{"formula": "silicon diselenide (SiSe2)", "sg": "Ibam", "xc": "HSE06+D3", "remark": "doubtful: two programs disagree under rev-vdW-DF2", "cell parameter along the b axis [Å]": 10.44, "experimental value": "b = 9.68 Å (quoted from Pearson's Handbook, on the paper's own axes)"}
{"formula": "C6H14O5", "sg": "C2", "xc": "r2SCAN+D3(BJ)", "cell parameter along the b axis [Å]": 7.243, "theoretical density [g cm⁻³]": 1.467, "⟨dNN⟩ [Å]": 1.047, "β (conventional cell) [deg]": 102.4, "minimum distance from H to its nearest neighbors [Å]": 0.986, "distance from H to its farthest first-shell neighbor [Å]": 1.100, "experimental value": "a = 10.675, b = 7.35, c = 5.197 Å (on the paper's own axes)"}
{"formula": "C14H14N4O6", "sg": "P-1", "case": "+3% [100] uniaxial strain", "xc": "r2SCAN+D3(BJ)", "cell parameter along the b axis [Å]": 7.303, "length of lattice vector c [Å]": 12.35, "theoretical density [g cm⁻³]": 1.663, "⟨dNN⟩ [Å]": 1.135, "minimum distance from O to its nearest neighbors [Å]": 1.239, "distance from O to its farthest first-shell neighbor [Å]": 1.269, "experimental value": "C14H14N4O6 (P-1): a = 3.671, b = 7.603, c = 12.478 Å (single crystal, 100 K, single-crystal X-ray diffraction, on the paper's own axes)"}
{"formula": "C4H10Se", "sg": "P21", "case": "at 1 GPa", "xc": "rVV10", "remark": "doubtful", "cell parameter along the b axis [Å]": 4.860, "volume change [%]": -7.355}
{"formula": "C7H9N", "sg": "C2/c", "xc": "HSE06+D3", "cell parameter along the b axis [Å]": 6.209, "theoretical density [g cm⁻³]": 1.170, "⟨dNN⟩ [Å]": 1.139, "β (conventional cell) [deg]": 129.4, "minimum distance from N to its nearest neighbors [Å]": 1.330, "distance from N to its farthest first-shell neighbor [Å]": 1.330}
{"formula": "Ba3ZnO4", "sg": "Amm2", "xc": "HSE06", "cell parameter along the b axis [Å]": 9.878, "length of lattice vector c [Å]": 8.954, "theoretical density [g cm⁻³]": 5.065, "⟨dNN⟩ [Å]": 2.275}
{"formula": "C3H3BrO2", "sg": "Cmc21", "xc": "HSE06+D3", "cell parameter along the b axis [Å]": 10.73, "length of lattice vector c [Å]": 6.394, "theoretical density [g cm⁻³]": 2.273, "⟨dNN⟩ [Å]": 1.206, "minimum distance from H to its nearest neighbors [Å]": 1.008, "distance from H to its farthest first-shell neighbor [Å]": 1.101, "experimental value": "a = 6.309, b = 10.727, c = 6.391 Å (100 K, diffraction, on the paper's own axes)"}
{"formula": "Ge2H12B2N2", "sg": "P21/c", "xc": "r2SCAN+rVV10", "remark": "doubtful", "cell parameter along the b axis [Å]": 7.627, "length of lattice vector c [Å]": 10.82, "β (conventional cell) [deg]": 113.3}
{"formula": "C5H4N2O2", "sg": "P21/m", "xc": "r2SCAN+D3(BJ)", "remark": "doubtful: two programs disagree under rVV10", "cell parameter along the b axis [Å]": 6.028, "experimental value": "a = 6.008, b = 6.352, c = 7.483 Å (single crystal, 293 K, single-crystal X-ray diffraction, on the paper's own axes)"}
{"formula": "C4H8N3O4As", "sg": "P1", "case": "at 0.5 GPa", "xc": "r2SCAN+D3(BJ)", "remark": "doubtful", "cell parameter along the b axis [Å]": 6.285}
{"formula": "C2H2N2O", "sg": "Pnma", "case": "at 1 GPa", "xc": "HSE06+D3", "remark": "doubtful: two programs disagree under rVV10", "cell parameter along the b axis [Å]": 5.087, "volume change [%]": -6.748, "experimental value": "C2H2N2O (Pnma): a = 8.519, b = 5.427, c = 7.235 Å (single crystal, 293 K, single-crystal X-ray diffraction, on the paper's own axes)"}
{"formula": "C18H10Cl2", "sg": "P-1", "xc": "r2SCAN+D3(BJ)", "cell parameter along the b axis [Å]": 8.542, "length of lattice vector c [Å]": 19.44, "theoretical density [g cm⁻³]": 1.602, "⟨dNN⟩ [Å]": 1.209, "minimum distance from H to its nearest neighbors [Å]": 1.080, "distance from H to its farthest first-shell neighbor [Å]": 1.084, "experimental value": "a = 3.861, b = 8.664, c = 19.686 Å (single crystal, 293 K, single-crystal X-ray diffraction, on the paper's own axes)"}
{"formula": "C7H6N4S", "sg": "P-1", "xc": "r2SCAN+D3(BJ)", "cell parameter along the b axis [Å]": 8.579, "length of lattice vector c [Å]": 11.81, "theoretical density [g cm⁻³]": 1.544, "⟨dNN⟩ [Å]": 1.228, "minimum distance from C to its nearest neighbors [Å]": 1.087, "distance from C to its farthest first-shell neighbor [Å]": 1.483}
{"formula": "C10H24Cu2N4O8", "sg": "P-1", "case": "at 0.5 GPa", "xc": "r2SCAN+D3(BJ)", "remark": "not the ground state", "cell parameter along the b axis [Å]": 8.129, "theoretical density [g cm⁻³]": 1.954, "⟨dNN⟩ [Å]": 1.181, "minimum distance from H to its nearest neighbors [Å]": 1.085, "distance from H to its farthest first-shell neighbor [Å]": 1.098, "volume change [%]": -2.830}
{"formula": "C7H10O5", "sg": "P21", "case": "at 0.5 GPa", "xc": "r2SCAN+D3(BJ)", "remark": "doubtful: two programs disagree under rVV10", "cell parameter along the b axis [Å]": 7.608, "volume change [%]": -3.769}